Calculated properties

Experiment gives CrCa2N3 (P-1) a volume of 13.78 Å³/atom (173 K, diffraction). When CrCa2N3 (P-1) is calculated with MACE-MPA-0 (machine-learned potential), the volume is 13.8 Å³/atom.
When AuAg2Pt3Mg6Ba3 (Fmm2) ((010) plane strained biaxially by +1.5%) is calculated with PBEsol, the volume is 24.0 Å³/atom.
We ran HSE06 on ordered YSc0.5Ga0.5N2 (Fmmm) and found that its volume is 12.5 Å³/atom.
When C18H4Cl4As4S4 (P-1) (at 1 GPa) is calculated with HSE06+D3(BJ), the volume is 14.6 Å³/atom.
In experiments on S (R-3) at ambient pressure, the volume is 24.10 Å³/atom (diffraction). We ran r2SCAN+D3(BJ) on rhombohedral S (R-3) (at 1 GPa) and found that its volume is 21.7 Å³/atom.
We ran PBEsol on MnAl (P4/mmm) (-1.5% uniaxial strain along [001]) and found that its volume is 12.7 Å³/atom.
When SnNiRe (F-43m) is calculated with PET-OMat-S (machine-learned potential), the volume is 17.3 Å³/atom.
When Mo2CoAl3 (R-3m) is calculated with SevenNet-l3i5 (machine-learned potential), the volume is 13.9 Å³/atom.
We ran r2SCAN on TiMgN2 (P3m1) and found that its volume is 10.9 Å³/atom.
When ScCsSe2O8 (P-3m1) is calculated with GAM, the volume is 19.6 Å³/atom.
Experiment gives unstrained VPd3 (I4/mmm) a volume of 14.34 Å³/atom (diffraction). When VPd3 (P63/mmc) (+1.5% biaxial strain in the (0001) plane) is calculated with MEAM (force field), the volume is 14.7 Å³/atom.
When YTl3 (Pm-3m) is measured, the volume is 25.63 Å³/atom (diffraction). When AuCu3-type YTl3 (Pm-3m) is calculated with PBEsol, the volume is 25.6 Å³/atom.
When Pt4Pd5 (C2/m) is calculated with PBEsol, the volume is 14.7 Å³/atom.
We ran r2SCAN on VHfSi (P-62m) and found that its volume is 16.0 Å³/atom.
We ran r2SCAN on Cu2In2S3Te (C2) (at 2 GPa) and found that its volume is 22.6 Å³/atom.
When ordered Ge2.5Si1.5C3 (Cm) is calculated with PBEsol, the volume is 12.8 Å³/atom.
When Al5PdY (P4/mmm) (+1% uniaxial strain parallel to [100]) is calculated with r2SCAN+D3(BJ)-ATM, the volume is 18.1 Å³/atom.
We ran PBEsol on MnCuTl2Cl6 (C2/m) (ferromagnetic alignment) and found that its volume is 22.2 Å³/atom.
When PtPd2Ti3Ge2Si (Amm2) is calculated with MS-B86bl, the volume is 15.2 Å³/atom.
When Bi2VZr3Hf3 (P-62m) is calculated with r2SCAN, the volume is 22.4 Å³/atom.
When W2Mo2CrN5 (P3m1) (P3m1 order with 14% unlike pairs) is calculated with PET-OMat-S (machine-learned potential), the volume is 10.0 Å³/atom.
When Al2Fe3Ti (P4/mmm) ((001) plane strained biaxially by -1.2%) is calculated with PET-OMat-S (machine-learned potential), the volume is 12.1 Å³/atom.
We ran PET-OMat-S+D3(BJ) (machine-learned potential) on SbNS2F6 (C2/m) (at 4 GPa) and found that its volume is 14.4 Å³/atom.
When WLu6O12 (R-3) is calculated with r2SCAN, the volume is 12.9 Å³/atom.